First-principles data

crystal  space group  case  functional  remark  result  measured
Zr3Pt5  P4/mmm, #123  titanium atom occupying a zirconium lattice site (Ti_Zr) (14-fold site), site fraction 1/12  GGA-PBEsol  -  energy of substitution 0.43 eV  -
KLaS2  R-3m, #166  (11-20) facet, 8.5 Å thick film  r²SCAN+D3(BJ)-ATM  -  ionisation energy 4.64 eV  -
La2AgSi3  Fmmm, #69  neutral silver on the silicon site (Ag_Si) (site 2 of 2), 24 atoms per supercell  optB88-vdW  -  DOS near EF (about ±0.4 eV) 0.507 states/eV per atom  -
mitrofanovite Pt3Te4  R-3m  Li substituting for Pt (next to 3 Pt and 3 Te), 1 in 12  GGA-PBEsol  -  DOS near EF (about ±0.4 eV) 0.379 states/eV per atom  -
V4Rh  C2/m, #12  (010) facet, 4.1 Å thick film  HSE06  -  E_vac − EF 4.45 eV  -
Hg2Zn4SeTe5  P3m1, #156  neutral tellurium vacancy defect (Vac_Te) (site 2 of 5), 48 atoms per supercell  HSE06  -  theoretical width of the largest electronic gap close to EF 0.757 eV; theoretical gap between the highest occupied and lowest unoccupied levels 0.757 eV  -
Fe5BrO8  Pmm2, #25  pair in the far arrangement  HSE12s  -  maximum local spin moment 4.301 Bohr magnetons  -
Ag2C2N2TeS  Pmn21, #31  -  HSE06  -  theoretical band gap 2.87 eV  -
La3In4Ge  I4/mcm, #140  thallium atom occupying an indium lattice site (Tl_In), site fraction 1/16  MACE-MPA-0 (machine-learned potential)  -  energy of substitution 0.19 eV  -
Y3Co  Pnma, #62  (100) facet, 3.4 Å thick film  GGA-PBEsol  -  avg. NN distance rNN 2.663 Å; film thickness (nucleus to nucleus) 3.032 Å; shortest interatomic distance d_min 2.644 Å  -
BaLa5Sb6  C2/m, #12  hafnium atom occupying a lanthanum lattice site (Hf_La) (site 3 of 3), site fraction 1/15  SG4  doubtful: it includes the strain energy of another functional's geometry  energy of substitution 1.33 eV  -
Ta6WC7  C2/m  (001) surface, 13.9 Å film  r²SCAN+SOC  doubtful: it includes the strain energy of another functional's geometry  γ_surf 2.34 J/m2  -
Y2IrRh  P4/mmm, #123  gold atom occupying a rhodium lattice site (Au_Rh), site fraction 1/8  AM05  doubtful: it includes the strain energy of another functional's geometry  energy of substitution -0.10 eV  -
Na2LaSbTe2S2  P2/m, #10  -  HSEsol  doubtful: the cell and its end members may not have kept one structure  energy relative to the composition-weighted average of Na2LaSbTe4 and Na2LaSbS4 in their P2/m forms 21.64 meV atom⁻¹  -
Mo2STe3  P-6m2, #187  tungsten atom occupying a molybdenum lattice site (W_Mo) (site 1 of 3), site fraction 1/12  BEEF-vdW  -  energy of substitution 0.21 eV  -
Heusler Co2FeSi  -  -  r²SCAN  -  DOS near EF (about ±0.4 eV) 0.348 states/eV per atom; spin polarization near the Fermi level -20.44 %; maximum local spin moment 3.082 Bohr magnetons  ordered moment 2.6 μB (L2_1 full Heusler, for Fe, 300 K, XMCD at L2)